Simulation summary

Formula; Space group; System; Functional; Remark; Result; observed
AuGaTe2; No. 122; -; r²SCAN; -; volume 30 Å³ per atom; -
Ta10W; No. 12; (001)-oriented surface, thickness t = 6.2 Å; GGA-PBEsol; -; workfunction 3.9 eV; -
Mo2Nb2Zr; No. 63; (001)-oriented surface, thickness t = 9.3 Å; BEEF-vdW; -; electronic DOS in a window of about ±0.2 eV centered on the Fermi energy 1.188 states/eV per atom; -
scheelite O4ScV; -; platinum incorporated on the vanadium sublattice, sublattice concentration 1/4; HISS; doubtful; calculated max. energy gap near E_F 1.945 eV; undoped O4ScV (I41/amd): optical gap = 3.49 eV (77 K, lowest band of the luminescence excitation spectrum)